## LaNiP2V (I-4m2)
PET-OMat-S (machine-learned potential) results
K0: 98 GPa

## In3Al2Sb5 (Imm2), (100) surface, 6.8 Å film
DFT-HSE06 results
calculated minimum direct band gap: 0.849 eV

## CoRh4 (I4/m)
DFT-r2SCAN results
mean density of states in a window of roughly ±0.4 eV centred on EF: 1.212 states/eV per atom
near-EF spin polarization: -5.05 %
largest atomic spin magnetic moment: 2.242 Bohr magnetons

## UNi2In (Fm-3m)
DFT-PBEsol results
length of lattice vector a: 6.380 Å
density: 12.03 g/cm³
average nearest-neighbor distance: 2.763 Å
shortest interatomic distance: 2.763 Å

## Mo2RuNi (I4/mmm), (100) surface, 5.7 Å film
HISS results
calculated bandgap: 0.00 eV

## Hf2NiSi2 (C2/m), neutral H interstitial, 30-atom cell, from the pure elements
DFT-r2SCAN results
formation enthalpy: -0.32 eV

## CdZnS2 (Cm)
DFT-r2SCAN results
calculated minimum direct band gap: 1.934 eV

## Al13Ge2P10Sb5 (C2), far pair
DFT-r2SCAN results
calculated largest spacing between adjacent energy levels near the Fermi level: 0.402 eV
calculated gap between the highest occupied and lowest unoccupied levels: 0.377 eV

## IrPdNi2Si2 (P4mm)
DFT-r2SCAN results
K0: 235 GPa

## Cr6GaGe (Pm-3), Pb substituting for Ga, 1 in 4
DFT-HSE06 results
mean density of states in a window of roughly ±0.4 eV centred on EF: 0.573 states/eV per atom

## ZrTa5Mo6 (Immm), (001) surface, 13.6 Å film
BLYP results
calculated bandgap: 0.00 eV

## C4NbTa2Ti (P4mm), Mo replacing Ta (Mo_Ta) (site 1 of 2), 1 out of 8
r²SCAN+SOC results
mean density of states in a window of roughly ±0.4 eV centred on EF: 0.311 states/eV per atom

## AcGaF6 (R-3m), (11-20) surface, 7.1 Å film
GAM results
E_vac − E_CBM: 2.82 eV

## Al4Co2Rh (R-3m), neutral Co vacancy (V_Co), relative to the pure elements, supercell of 28 atoms
DFT-r2SCAN results
formation enthalpy: 0.48 eV

## ordered In0.4Ga0.6N (I-4m2), As replacing N (As_N) (site 2 of 3), 1 out of 25
AK13 results
calculated largest spacing between adjacent energy levels near the Fermi level: 0.916 eV
calculated gap between the highest occupied and lowest unoccupied levels: 0.916 eV
experiment: In0.4Ga0.6N (alloy, P63mc): band gap = 2.05 eV (film, optical transmission)

## Ti2Mo2N3 (I4/mmm)
SevenNet-l3i5 (machine-learned potential) results
remark: without LO-TO splitting
highest optical phonon frequency at Γ: 491 cm-1